DFT results

Formula; Space group; System; Theory; Remark; Theoretical direct gap E_g,dir [eV]; measured
ordered GaP0.6As0.4(11-20) surface; R3m, No. 160; d_slab = 5.9 Å; PBE0; -; 1.922; GaP0.6As0.4 (alloy, F-43m): smallest direct gap = 2.16 eV (polycrystal, 1e+17 carriers per cm³, 300 K, electroreflectance)
AsI3; P-31m; sheet, 1 layer; HSE06+D3(BJ); doubtful: the k-points may have missed a band edge, or a crossing of bands; 3.005; -
alpha-quartz GeO2(0001) surface; -; d_slab = 11.4 Å; PBE; -; 3.849; bulk GeO2 (hexagonal, quartz type, P3121): band gap = 6.6 eV
VTaO5; P21/m, No. 11; -; r2SCANh; -; 2.992; -
VScAs2Br2; Pm, No. 6; -; LDA; -; 0.609; -
SiO2; -; slab model of the (0001) surface, ca. 13 Å thick; HSE06@PBE; -; 5.782; -
Ta2HfO6(10-10) surface; P-3m1, No. 164; d_slab = 6.3 Å; PBE; doubtful: the gap is so narrow that the bands may be crossed or inverted; 0.212; -
SiTe2(1 1 0) surface; I-42d, No. 122; d_slab = 11.1 Å; PBE0@PBE; -; 2.304; -
TiS2(1 0 0) surface; Pca21, No. 29; d_slab = 12.2 Å; r2SCAN; -; 0.960; -
zinc-blende AlSb(1 1 0) surface; -; d_slab = 10.9 Å; WC; -; 1.141; bulk AlSb (F-43m): smallest direct gap = 2.22 eV (300 K)
ordered Cd0.5Zn0.5S(11-20) surface; P3m1, No. 156; d_slab = 5.9 Å; WC; -; 2.541; -
In6As3SbP2(10-10) surface; P31m, No. 157; d_slab = 6.4 Å; AM05; -; 1.329; -
CaMgGe; F-43m; (110) surface, 4.8 Å film; PBE; -; 0.664; -
WMoO6; Pmc21; -; PBE0@PBE; -; 4.571; -
LiSi2N3(1 1 0) surface; Cmc21, No. 36; d_slab = 4.6 Å; HSE06@PBE; -; 4.765; -
In5NP3As; Imm2, No. 44; -; HSE06; -; 0.524; -
Pt3HfSe4Te4; P3m1, No. 156; -; HSE06; -; 0.671; -
YScN2; P4/mmm; -; HSE06; -; 1.017; -
NaLiSe; F-43m; (110) surface, 18.4 Å film; HSE06@PBE; doubtful: the cells may differ in a second way, such as a distortion that only some of them made, so their differences needn't come from the stated change; 3.096; -
cubic CdSe; F-43m, No. 216; -; PBE+D3(BJ); -; 0.487; band gap = 1.7 eV (zincblende, 300 K)
ordered Ba0.5Sr0.5O(11-20) surface; R-3m, No. 166; d_slab = 3.8 Å; PBE; -; 1.874; -
WS2; P63/mmc, No. 194; ultrathin sheet, 5-layer slab; HSE06@PBE; -; 2.374; WS2 (P63/mmc): smallest direct gap = 1.97 eV (roughly, as the A exciton's energy, at an unstated temperature, by spectroscopic ellipsometry, on exfoliated multilayer flakes)
BiSb5Te9; Cm, No. 8; ultrathin sheet, 2-layer slab; PBE+D4; -; 0.506; -
GaIn3Te2Se2; C2, No. 5; -; LDA; -; 0.280; -